Computed values

Task: estimate the DFT (PBE) result for the (010) TiNbAl6 surface (space group C2/m, monoclinic) (film thickness 3.8 Å).
Answer: work function 4.2 eV

Task: estimate the r2SCAN+rVV10 result for the (111) PdRu3 surface (space group Pm-3m, cubic) (film thickness 17.5 Å).
Answer: work function 5.1 eV

Task: estimate the DFT (LDA) result for the (11-20) TiCrC2 surface (space group R-3m, rhombohedral) (film thickness 7.3 Å) (remark: doubtful).
Answer: work function 4.7 eV

Q: What does DFT (PBE) give for a nanosheet of alpha-titanium(III) chloride (N = 2 layers)?
A: The work function is 5.2 eV.

Q: What does DFT (PBEsol) give for the (010) Pt2AuAg surface (space group C2/m, monoclinic) (film thickness 7.0 Å)?
A: The work function is 4.9 eV.

Task: estimate the DFT (PBE) result for the (11-20) NbTaC surface (space group P3m1, trigonal) (film thickness 7.8 Å).
Answer: work function 3.5 eV

Q: What does revPBE give for the (001) rutile molybdenum dioxide surface (film thickness 4.0 Å)?
A: The work function is 3.1 eV.
In experiments on MoO2 (P21/c), the work function is 5.9 eV (photoemission spectroscopy).

Q: What does PBE+D3(BJ) give for a nanosheet of 3R-niobium diselenide (space group R3m, rhombohedral) (N = 4 layers)?
A: The work function is 5.6 eV.
As measured, NbSe2 (P63/mmc) has a work function of 5.9 eV.

Task: estimate the DFT (LDA) result for the (110) CoCuAl2 surface (space group P4/mmm, tetragonal) (film thickness 12.2 Å) (remark: doubtful).
Answer: work function 4.8 eV

Q: What does DFT (PBE) give for a nanosheet of SbVTe4?
A: The work function is 4.9 eV.

Task: estimate the DFT (PBE) result for the (11-20) gamma-molybdenum monocarbide surface (space group P-6m2, hexagonal) (film thickness 5.8 Å).
Answer: work function 4.2 eV
Experimentally, MoC (phase not stated) has a work function of 3.8 eV.

Q: What does DFT (PBEsol) give for the (010) surface of Cu2SnS3 (space group Cc) (5.7 Å film) (remark: doubtful)?
A: The work function is 4.9 eV.

Q: What does DFT (r2SCAN) give for the (110) surface of BaHg (space group Pm-3m) (14.4 Å film)?
A: The work function is 2.5 eV.

Q: What does DFT (PBE) give for a (111) film of Pd (about 13 Å thick, with Pt for the outermost Pd)?
A: The work function is 5.7 eV.

Q: What does DFT (PBE) give for a nanosheet of HfSnTeSSe2 (remark: doubtful)?
A: The work function is 5.5 eV.

Task: estimate the DFT (PBEsol) result for a (111) film of Nb (about 8 Å thick).
Answer: work function 3.8 eV

Q: What does DFT (PBEsol) give for the (11-20) cobalt aluminide surface (space group R-3m, rhombohedral) (film thickness 9.4 Å)?
A: The work function is 4.2 eV.

Q: What does DFT (LDA) give for the (001) fcc titanium surface (film thickness 8.2 Å)?
A: The work function is 4.1 eV.
When Ti (P63/mmc) is measured, the work function is 4.33 eV (clean surface in vacuum).

Task: estimate the DFT (LDA) result for a (100)-oriented film of tricopper antimonide (thickness ≈ 9 Å, Li substituted for the outermost Cu).
Answer: work function 3.6 eV

Task: estimate the DFT (PBEsol) result for Te substituting for I in a sheet of Pd5AlI2 (1 in 8) (remark: doubtful).
Answer: work function 4.3 eV

Q: What does DFT (PBEsol) give for the (11-20) MgBi surface (space group P-6m2, hexagonal) (film thickness 3.6 Å)?
A: The work function is 3.8 eV.

Q: What does revPBE give for the (010) surface of Pt2GeSi (space group P21/m) (3.6 Å film)?
A: The work function is 4.7 eV.

Q: What does DFT (PBE) give for the (110) BC8 tin surface (11.2-Å-thick slab passivated with hydrogen)?
A: The work function is 4.4 eV.

Q: What does DFT (PBE) give for the (100) FeCoNi surface (space group Imm2, orthorhombic) (film thickness 5.0 Å)?
A: The work function is 4.3 eV.

Task: estimate the DFT (PBEsol) result for the (110) surface of Ta (space group Im-3m) (11.6 Å film).
Answer: work function 4.9 eV
When the (110) surface of Ta (Im-3m) is measured, the work function is 4.73 eV (bcc, single crystal, (110) face).

Q: What does DFT (r2SCAN) give for the (110) surface of AgCuIn6 (space group C2/m) (7.8 Å film)?
A: The work function is 4.1 eV.

Task: estimate the DFT (PBEsol) result for a (100)-oriented film of K5Ba2Sb3 (film thickness ~9 Å, plane indexed on the ordered lattice, Na replacing the outermost K atoms).
Answer: work function 2.8 eV

Q: What does DFT (PBE) give for the (100) CoAgAl surface (space group I4mm, tetragonal) (film thickness 5.8 Å)?
A: The work function is 4.2 eV.

Task: estimate the DFT (PBEsol) result for the (110) Heusler MnNi2Sb surface (film thickness 4.2 Å).
Answer: work function 4.5 eV

Task: estimate the DFT (r2SCAN) result for the (100) surface of FeNiB2 (space group Pmn21) (6.1 Å film) (remark: doubtful).
Answer: work function 5.1 eV

Q: What does DFT (PBEsol) give for the (11-20) theta-tantalum mononitride surface (film thickness 7.3 Å)?
A: The work function is 4.5 eV.
Measurements on TaN (phase not stated) find a work function of 4.3 eV (film, approximate, gate metal).

Q: What does DFT (PBE) give for the (001) B27 iron monoboride surface (film thickness 5.9 Å)?
A: The work function is 4.7 eV.
Experimentally, FeB (Pnma) has a work function of 3.6 eV.